Simulation summary

With PBEsol, we obtain for ScAlN2 [Pna21] (-2.25% biaxial strain in the (100) plane) a V/N of 11.7 Å^3/atom.
Calculations on SnGe3 [R3m] (+2% uniaxial strain along [0001]) with PBEsol yield a V/N of 26.1 Å^3/atom.
Calculations on SeTe₃Zr₂ [P3m1, #156] (+1% biaxial strain in the (0001) plane) with rev-vdW-DF2 yield a V/N of 29.5 Å^3/atom.
As measured, La2O7Ti2 (P21) has a volume of 12.65 Å³/atom (diffraction). With PBE, we obtain for pyrochlore La₂O₇Ti₂ a V/N of 13.1 Å^3/atom.
Measurements on Au3Mg (Cmcm) find a volume of 16.92 Å³/atom (diffraction). Calculations on Au₃Mg [P6₃/mmc, #194] with PET-OMat-S (machine-learned potential) yield a V/N of 17.8 Å^3/atom.
Calculations on O₆Sr₂TiZr [P4mm, #99] with rigid-ion Morse (force field) (remark: doubtful) yield a V/N of 13.3 Å^3/atom.
Calculations on Ge₂Pb₃Te₅ [R3̄m, #166] (+2% biaxial strain in the (10-10) plane) with PET-OMat-S (machine-learned potential) yield a V/N of 32.6 Å^3/atom.
With PBE, we obtain for LaO₆Ru₂Sc [R3, #146] a V/N of 12.2 Å^3/atom.
With PBE+D3(BJ), we obtain for Mo₂Nb₂SSe₇ [P3m1, #156] (-1.6% uniaxial strain along [1-100]) a V/N of 19.9 Å^3/atom.
As measured, unstrained AlC2Ta3 (P63/mmc) has a volume of 13.18 Å³/atom (293 K, diffraction). With PBEsol, we obtain for AlC₂Ta₃ [P6₃/mmc, #194] (+2% uniaxial strain along [0001]) a V/N of 13.2 Å^3/atom.
Calculations on ClCu₄I₃ [Cm, #8] (at 0.5 GPa) with PBEsol yield a V/N of 24.4 Å^3/atom.
Calculations on BaLi₂Si₄ [Ima2, #46] with PET-OMat-S (machine-learned potential) yield a V/N of 23.6 Å^3/atom.
With PET-MAD-S 1.6 (machine-learned potential), we obtain for Ge₄SiSn₃ [P3m1, #156] a V/N of 27.2 Å^3/atom.
Calculations on AlInO₃ [R3, #146] (+2.25% biaxial strain in the (0001) plane) with LDA yield a V/N of 10.9 Å^3/atom.
Calculations on MgO₅Zn₄ [P3m1, #156] (P3m1 order with 10% unlike pairs) with rigid-ion Morse (force field) yield a V/N of 11.7 Å^3/atom.
With GFN1-xTB (tight binding), we obtain for B2NP [Cm] (-2.4% uniaxial strain along [001]) a V/N of 9.7 Å^3/atom.